DFT results

compound; symmetry; case; theory; result; observed
elpasolite K₂NaAlF₆; -; -2.25% equibiaxial strain in (111); PBEsol; "a-axis lattice constant 8.049 Å; crystal density 3.088 g/cm^3; avg. NN distance r_NN 2.053 Å; shortest F nearest-neighbour distance 1.813 Å; distance from F to its farthest first-shell neighbor 1.813 Å; ε_⊥ (normal to the (111) plane) 1.785 %"; "unstrained K2NaAlF6 (Fm-3m): a = 8.116 Å (diffraction); unstrained K2NaAlF6 (elpasolite, Fm-3m): density = 2.99 g/cm³ (given as specific gravity)"
KMgH3; Pm-3m; +1.5% biaxial strain in the (001) plane; PBE; volume 13.3 Å³ per atom; unstrained KMgH3 (Pm-3m): volume = 13.04 Å³/atom (diffraction)
FeHf₂NbO₈; Cmm2, No. 35; -; HSE06; calculated band gap 3.36 eV; -
TiCrB₃; Cmcm, No. 63; -; SevenNet-0 (machine-learned potential); volume 8.7 Å³ per atom; -
wurtzite CdS; P6₃mc, No. 186; -; HSE06@PBE; calculated lowest direct bandgap 1.997 eV; band gap = 2.45 eV (wurtzite, direct)
NbAs; I4₁md, No. 109; -; rSCAN; lowest q = 0 optical phonon frequency ν_opt (minus sign if imaginary) 146.0 cm-1; -
Ag₂CuSn; P2₁/m, No. 11; -; LDA; volume 16.2 Å³ per atom; -
K₂AgF₄; I4/mmm, No. 139; -1.5% equibiaxial strain in (110); vdW-DF-C09; "density of states within about 0.2 eV of the Fermi energy 0.406 states/eV per atom; strain energy per atom 1.412 meV per atom; direction-averaged in-plane stress σ_ip (positive for tension) -0.839 GPa"; -